Calculated properties

an estimate of Ce³⁺'s light (r²SCAN+U ΔSCF and a learned potential's force constants) run on BaSrSF2 (I4mm) finished: estimated Stokes shift of the Ce³⁺ emission = 0.15 eV, predicted full width at half maximum of each of the two Ce³⁺ emission sub-bands at 300 K = 150 meV
r2SCAN meta-GGA run on O22Sr19 (P4/mmm) finished: crystallographic density Dx = 4.71 g/cm^3, atomization energy per atom = 5.09 eV per atom
r2SCAN meta-GGA run on BaSrGe3 (Cmcm), (111) surface finished: surface energy per unit area = 0.52 J/m^2
DD-r²SCANH with spin-orbit coupling run on N2SrZr (R-3m) finished: DD-r2SCANH minimum direct gap minus fundamental gap = 0.53 eV